Calculated properties

[DFT (PBEsol)] Sr2PdPtH8 in C2/m: cell volume per atom = 12 A^3/atom
[DFT (PBEsol)] RbKAuP in Ama2: hole eff. mass (directional harmonic avg.) = 1.627 m₀, VRH shear modulus G = 9.60 GPa, E_VRH = 25.30 GPa, polycrystalline Poisson's ratio ν (Hill average) = 0.317, longitudinal sound speed in the polycrystalline material = 2.658 km s⁻¹
[DFT (r2SCAN)] ZrSc7Bi4 in I-42m (remark: without LO-TO splitting): highest-frequency Γ mode without LO–TO splitting = 265 cm-1
[DFT (r2SCAN)] Y2TiAl9 in P-3m1: ρ_calc = 3.636 g cm⁻³, avg. NN distance r_NN = 2.851 angstrom, cell length a = 5.872 angstrom, unit cell dimension c = 7.165 angstrom, mean nearest-neighbour (NN) distance of yttrium for a coordination number of 12 = 2.960 angstrom, mean nearest-neighbour (NN) distance of titanium for a coordination number of 12 = 2.882 angstrom
[WC] SrAgI2Br in C2: calculated lowest direct band-gap energy E_dir = 2.646 eV
[HSE12] BaMgS2O8 in R-3, under biaxial strain of +2.4% in the (10-10) plane: calculated lowest direct band-gap energy E_dir = 8.541 eV
[SevenNet-l3i5 (machine-learned potential)] Rb2PdF3Cl in Amm2, under +4.5% shear between [001] and [010]: lowest zone-center optical phonon frequency (negative if imaginary) = 53.16 cm-1
[DD-r2SCANH] tetrabromostannane (SnBr4) in P-43m: calculated lowest direct band-gap energy E_dir = 5.402 eV
[DFT (r2SCAN)] Ni3Sn4 in C2/m, at 5 gigapascals: DOS near E_F (about ±0.2 eV) = 0.372 states/eV per atom
[GAM] Al2SnTe in I-42d: cell volume per atom = 32 A^3/atom
[DFT (r2SCAN)] Nb2TaMo in Pmmm (remark: without LO-TO splitting): highest-frequency Γ mode without LO–TO splitting = 235 cm-1
[DFT (PBEsol)] C49 hafnium disilicide in Cmcm, under biaxial strain of +0.5% in the (010) plane: cell volume per atom = 16 A^3/atom [expt.: unstrained HfSi2 (Cmcm): volume 16.23 Å³/atom (diffraction)]